DFT results

Hf2RuNi in P4/mmm
functional: PET-OMat-S (machine-learned potential)
average volume per atom: 16.6 Å³/atom

Si in C2/m
functional: DFT (r2SCAN)
average volume per atom: 20.9 Å³/atom
expt.: Si (Fd-3m): volume = 20.02 Å³/atom (diffraction)

scheelite-type ScVO4, -0.75% biaxial strain in the (001) plane
functional: vdW-DF2
average volume per atom: 11.1 Å³/atom
expt.: unstrained ScVO4 (I41/amd): volume = 11.79 Å³/atom (296 K, diffraction)

ScInF6 in Fm-3m
functional: hybrid DFT (HSE06)
average volume per atom: 17.1 Å³/atom

InAlPAs in No. 156
functional: DFT (r2SCAN)
average volume per atom: 24.2 Å³/atom

HfSnPtSe6 in R3, -2.4% biaxial strain in the (0001) plane
functional: r²SCAN+rVV10
average volume per atom: 24.3 Å³/atom

V7Pt in No. 139
functional: hybrid DFT (HSE06)
average volume per atom: 13.1 Å³/atom

ZnCdHg2S4 in No. 82
functional: PET-MAD-S 1.6 (machine-learned potential)
average volume per atom: 24.1 Å³/atom

Cu2CdSiS2Se2 in No. 42
functional: DFT (PBEsol)
average volume per atom: 20.2 Å³/atom

L12 Pt3Ga in Pm-3m
functional: DFT (PBEsol)
average volume per atom: 14.7 Å³/atom
expt.: Pt3Ga (P4/mbm): volume = 14.76 Å³/atom (diffraction)

BaCaBiTaO6 in No. 8
functional: r²SCAN+rVV10
average volume per atom: 14.7 Å³/atom

Pt2AuCu in No. 123
functional: r²SCAN-L
average volume per atom: 15.4 Å³/atom

ramsdellite TiO2, at 10 GPa
functional: r²SCAN+rVV10
average volume per atom: 10.1 Å³/atom
expt.: TiO2 (Pnma) at ambient pressure: volume = 11.43 Å³/atom (diffraction)

Na2CdTiO4 in I-4
functional: DFT (PBEsol)
average volume per atom: 14.9 Å³/atom

HgNi in No. 221
functional: rev-vdW-DF2
average volume per atom: 15.3 Å³/atom
expt.: HgNi (P4/mmm): volume = 13.99 Å³/atom (diffraction)

ordered AlP0.25As0.75 in No. 25, -3% uniaxial strain along [001]
functional: DFT-LDA
average volume per atom: 21.6 Å³/atom

PtRh3 in No. 65
functional: DFT (PBEsol)
average volume per atom: 13.9 Å³/atom

LaMgAsO in No. 129
functional: DFT (PBEsol)
average volume per atom: 19.8 Å³/atom

InGa2AlSb4 in No. 111, +2% biaxial strain in the (001) plane
functional: SevenNet-l3i5 (machine-learned potential)
average volume per atom: 32.1 Å³/atom

YV2Al4 in No. 139
functional: DFT (r2SCAN)
average volume per atom: 16.7 Å³/atom

SrAl2GaGe in No. 44
functional: PET-MAD-S 1.6 (machine-learned potential)
average volume per atom: 21.8 Å³/atom

VRh2Pt in No. 123
functional: LAK
average volume per atom: 14.4 Å³/atom

Tl2PbICl3 in No. 8
functional: SevenNet-0 (machine-learned potential)
average volume per atom: 39.9 Å³/atom

Sc3In2Al in P4/mmm
functional: DFT (PBEsol)
average volume per atom: 20.7 Å³/atom

ZnSnTe2 in No. 166
functional: r²SCAN+rVV10
average volume per atom: 27.1 Å³/atom

TlInPBi in Cc
functional: DFT (PBEsol)
average volume per atom: 32.0 Å³/atom

211 MAX phase V2AlC, -1% biaxial strain in the (10-10) plane
functional: hybrid DFT (HSE06)
average volume per atom: 11.4 Å³/atom

LaAg2GeSi in No. 107
functional: vdW-DF3-opt2
average volume per atom: 20.1 Å³/atom

YInCu2O4 in No. 164, 1 + 1 superlattice
functional: PET-OMAD-S+D3(BJ) (machine-learned potential)
average volume per atom: 14.1 Å³/atom

Ga6P2AsSb3 in No. 156, +3.6% uniaxial strain along [0001]
functional: r²SCAN+SOC
average volume per atom: 25.4 Å³/atom

TiFe2In in No. 225
functional: PET-OMat-S (machine-learned potential)
average volume per atom: 14.2 Å³/atom

SrMgAsCl in No. 160
functional: PET-OMat-S (machine-learned potential)
average volume per atom: 28.9 Å³/atom